* PbMgSeTe in R3m, (11-20) surface, 6.4 Å film: DFT-r2SCAN (remark: doubtful: it includes the strain energy of another functional's geometry) surface energy per unit area 0.51 J m-2
* ilmenite-type MgSnO3(11-20) surface, 5.2 Å slab: r2SCAN+D3(BJ) valence band maximum below the vacuum level 7.08 eV
* LiBiCl4 in C2/m, sheet, 1 layer: DFT (LDA) calculated band gap 2.72 eV
* cubic MgZn3Se4 in Pm-3m, No. 221: PET-OMat-S (machine-learned potential) volume per atom 19.8 Å3/atom
* rhombohedral NaInSe2(11-20) surface in R-3m, No. 166, 5.9 Å slab: DFT (LDA) valence band maximum below the vacuum level 4.82 eV
* gamma-MoC(11-20) surface, 4.3 Å slab: MACE-MPA-0 (machine-learned potential) surface energy per unit area 3.13 J m-2
* HfTaSi in Ima2, (010) surface, 9.5 Å film: SevenNet-l3i5 (machine-learned potential) surface energy per unit area 2.37 J m-2
* B1 MgS(001) surface, 15.7 Å slab: HSE06@PBE calculated band gap 3.84 eV
* trigonal BaSb2O6 in P-31m, No. 162, Ca_Ba center, 1-in-6 replacement: PET-OMat-S (machine-learned potential) substitution energy 0.65 eV
* tetragonal RhCoAl2 in P4/mmm, No. 123, Al_Rh[0] center, 32-atom cell, chemical potentials of the pure elements: DFT-r2SCAN E_form 2.38 eV
* trigonal AlCu2InO4 in P-3m1, No. 164, V_Cu[0] center, 32-atom supercell: DFT-PBE (remark: doubtful) total spin moment ms of the cell 1 μ_B
* 1T-TaS2 in P-3m1, No. 164: r2SCAN+D3(BJ) volume per atom 19.3 Å3/atom; vs observed: TaS2 (Fmm2): volume 35.06 Å³/atom (diffraction)